Computed values

We ran r²SCAN on CsVB2O6 (Cc) and found that its largest coupling of a longitudinal thickness vibration is 5.7 %, its largest longitudinal piezoelectric strain coefficient is 21.4 pC/N, its largest longitudinal piezoelectric stress coefficient is 0.40 C/m², its largest transverse coefficient e31,f of a clamped film is 0.38 C/m², its largest longitudinal piezoelectric voltage coefficient is 433.0 mV m/N and its largest harvesting figure e31,f²/ε is 2.7 GPa.
When HgIBr (Cmc21) is calculated with HSE06 with spin-orbit coupling, the Rashba coefficient of the valence edge in HSE06 is 0.44 eV Å, the overall share of the conduction edge's spins on one axis in HSE06 is 64 %, the excess of the least direct gap over the band gap with spin-orbit coupling in HSE06 is 0.02 eV, the overall share of the valence edge's spins on one axis in HSE06 is 98 % and the valley splitting of the valence edge in HSE06 is 0.000 meV.
When Ca5Ti2Sb6 (Pbam) is calculated with r2SCAN, of the electrons alone, at long wavelengths, the refractive index is 3.458 and the birefringence is 0.275.
We ran r2SCAN+rVV10 on AgHgGaSe3 (Cc) and found that its electron effective mass is 0.07 electron masses.
When LaNi5Sb3 (Cmcm) is calculated with r²SCAN, the volume is 17.6 Å³ per atom.
We ran r²SCAN on KTaSiO5 (Pba2) and found that its density is 5.05 g/cm³, its energy above competing phases is 17 meV/atom and its cohesive energy is 6.43 eV/atom.
We ran GW (G0W0@r2SCAN) on rutile TiO2 (P42/mnm) and found that its theoretical band gap is 3.38 eV. Measurements on TiO2 (P42/mnm) find a band gap of 3.0 eV (rutile, bulk).
When ThHf2W2Al18 (Fd-3m) is calculated with r²SCAN, the share of sunlight that a flat surface absorbs is 37 %, the plasmonic quality −ε1/ε2 at 555 nm is 0.00, the reflectance at 555 nm is 57 %, the transmittance of daylight through a film 10 nm thick is 16 %, the contrast of the reflectance between polarisations at 555 nm is 0 points and the ratio of the second-greatest to the greatest of the three principal plasma energies is 1.
We ran PBEsol, harmonic on CaPtN (P4_2/mmc) and found that its lowest optical phonon at Γ (negative if imaginary) by PBEsol is 63 cm⁻¹, its highest phonon at Γ without the LO shift by PBEsol is 900 cm⁻¹, its lowest phonon among the waves that double the cell (negative if imaginary) by PBEsol is 43 cm⁻¹, its most imaginary phonon (negative, or 0 if there is none) by PBEsol is 0 cm⁻¹, its top of the phonon spectrum by PBEsol is 1003 cm⁻¹ and its mean phonon frequency by PBEsol is 277 cm⁻¹.
When LiPdBi (I4mm) is calculated with r2SCAN+rVV10, the formation energy is -0.40 eV per atom.
When RbAsS2 (Cc) is calculated with HSE, the theoretical least direct gap is 2.82 eV.
We ran r²SCAN on Ca2Mg2GeSi (P4mm) and found that its theoretical Kane energy of the transition across the least direct gap is 0.00 eV.
We ran r²SCAN on pyrite-type PtP2 (Pa-3) and found that its volume is 15.6 Å³ per atom. As measured, it has a volume of 15.40 Å³/atom (diffraction).
We ran r2SCAN+rVV10 on MgSc2Te2I4 (C2/m) and found that its density-of-states mass of the electrons is 2.05 mₑ, its electron mass in the lightest direction is 0.36 mₑ, its electron mass in the heaviest direction is 27.71 mₑ, its electrons' distance to the next band at their edge is 0.35 eV, its density-of-states mass of the holes is 1.28 mₑ and its hole mass in the lightest direction is 0.24 mₑ.
When K2BiScTe4 (P2/m) is calculated with r²SCAN, the formation energy is -1.10 eV per atom.
We ran r²SCAN on CaNi2 (P6/mmm) and found that its magnetic moment is 0.00 μB per atom.
When Zn2SbBF4 (P2_12_12_1) is calculated with HSE, the theoretical least direct gap is 3.43 eV.
When Sc3C2Cl (P-3m1) (temperature: 600, doping: 21) is calculated with scattering in proportion to the density of states in r2SCAN with spin-orbit coupling, the Seebeck coefficient with 10²¹ electrons per cm³ at 600 K, with scattering in proportion to the density of states is -48 μV/K and the Seebeck coefficient with 10²¹ holes per cm³ at 600 K, with scattering in proportion to the density of states is 165 μV/K.
When ThRh2 (P6_3/mmc) is calculated with r²SCAN, the phonon-limited resistivity at 300 K along the best direction in r2SCAN is 42.13 μΩ cm.
We ran GGA-PBEsol on MgPtSi (F-43m) (wavelength: 633, thickness: 10) and found that its mean absorption of a small sphere in water from 400 to 700 nm is 41.1 μm² per μm³, its mean absorption of a small sphere in water from 700 to 1350 nm is 2.0 μm² per μm³ and its mean ε2 of the transitions between bands from 800 to 2500 nm is 21.2.
When KSn2Br5 (I4/mcm) is calculated with r2SCAN+rVV10 with independent particles and HSE06's gap, at long wavelengths, the long-wave birefringence by independent particles is 0.080 and the long-wave refractive index by independent particles is 2.24.
We ran r²SCAN on Ba2PtZnGe2 (P-6m2) (remark: the magnetic order is undecided) and found that its magnetic moment is 0.00 μB per atom.
When Th5SiBi3 (P6_3/mcm) (element: Bi) is calculated with r2SCAN+rVV10, the field gradient Vzz at Bi is 10.76 10²¹ V/m², the asymmetry η of the gradient at Bi is 0.43, the quadrupole coupling of ²⁰⁹Bi is 109.8 MHz and the frequency of ²⁰⁹Bi's highest NQR line is 18.0 MHz.
We ran r²SCAN on CaIn2P2 (P6_3/mmc) and found that its density is 4.44 g/cm³, its energy above competing phases is -69 meV/atom and its cohesive energy is 3.51 eV/atom.